We ran r²SCAN+rVV10 on B7NP6 in I-4m2 and found that its volume per atom is 11 Å^3/atom.
When La2TiInO6 in R-3 is calculated with SevenNet-0+D3(BJ) (machine-learned potential), the volume per atom is 13 Å^3/atom.
When ordered In0.25Ga0.75N in P-4m2 (uniaxial [100] strain of +0.75%) is calculated with r²SCAN, the volume per atom is 12 Å^3/atom.
We ran r²SCAN on LaAlO3 in P21/m and found that its volume per atom is 14 Å^3/atom. Experimentally, LaAlO3 (Pm-3m) has a volume of 11.08 Å³/atom (diffraction).
When ordered Sn0.5Ge0.5 in P-3m1 (1 GPa) is calculated with PBEsol, the volume per atom is 28 Å^3/atom.
When TaCo2As2 in P-3m1 is calculated with PBEsol, the volume per atom is 14 Å^3/atom.
We ran PET-MAD-S 1.6 (machine-learned potential) on Au2Cu2TiS4 in I-42m and found that its volume per atom is 19 Å^3/atom.
When Co2HfGe2 in I4/mmm is calculated with HSE06, the volume per atom is 14 Å^3/atom.
We ran SevenNet-0 (machine-learned potential) on HfPdZn2 in P4/mmm and found that its volume per atom is 16 Å^3/atom.
When Ga3AlAsSb3 in Pmm2 is calculated with r²SCAN, the volume per atom is 27 Å^3/atom.
When BaCo2Ge2 in I4/mmm is calculated with PBEsol+U, the volume per atom is 19 Å^3/atom.
When TiNbSn2As2 in P4mm is calculated with SevenNet-0 (machine-learned potential), the volume per atom is 20 Å^3/atom.
When Rb4Sn3GeSb2Bi2 in Cm is calculated with HSE06, the volume per atom is 39 Å^3/atom.
When Hf4AuC2As in P-6m2 is calculated with LDA, the volume per atom is 15 Å^3/atom.
We ran r²SCAN on ordered PtSi1.5Ge0.5 in Pm and found that its volume per atom is 16 Å^3/atom.
We ran LDA on Ag2SbAlSe4 in I-4 and found that its volume per atom is 26 Å^3/atom.